Calculated properties

- cubic KBH4 in F-43m: RPBE+D3 average volume per atom 13.1 Å³ per atom [expt.: KBH4 (P42/nmc): volume 12.01 Å³/atom (diffraction)]
- Bi₄Sb₂Te₉ in C2/m, no. 12: PET-OMat-S+D3(BJ) (machine-learned potential) average volume per atom 33.3 Å³ per atom
- InGaBi₂ in P3m1, no. 156: PBEsol average volume per atom 34.8 Å³ per atom
- Mo6C5 in C2/m: MACE-MPA-0 (machine-learned potential) average volume per atom 11.4 Å³ per atom
- MnP-type chromium phosphide: PET-OMat-S (machine-learned potential) average volume per atom 12.2 Å³ per atom [expt.: volume 12.47 Å³/atom (diffraction)]
- AlIn₃ in I4/mmm, no. 139: LDA average volume per atom 22.9 Å³ per atom
- HgP4 in P21/c: r²SCAN+rVV10 average volume per atom 21.2 Å³ per atom
- ScAlN2 in Pmn21: PBEsol average volume per atom 11.6 Å³ per atom
- Pd₃PtGe₂Si₂ in Cm, no. 8: LDA average volume per atom 15.0 Å³ per atom
- Hf₃C₂N in C2/m, no. 12: PBEsol average volume per atom 11.9 Å³ per atom
- copper chromium disulfide in R3m, no. 160: PBEsol average volume per atom 15.7 Å³ per atom [expt.: volume 16.20 Å³/atom (4 K, diffraction)]
- Si₇Ge in R3, no. 146: Tersoff (force field) average volume per atom 18.6 Å³ per atom
- Pb6Zn2Se3Te5 in Amm2: AM05 average volume per atom 30.3 Å³ per atom
- MgSnSiO₅ in Amm2, no. 38: r2SCAN average volume per atom 11.1 Å³ per atom
- SnPb₃Ge₂Si₂ in Fmm2, no. 42: LDA average volume per atom 28.7 Å³ per atom
- rock-salt magnesium sulfide in Fm-3m, no. 225: PBEsol average volume per atom 17.4 Å³ per atom [expt.: volume 17.61 Å³/atom (diffraction)]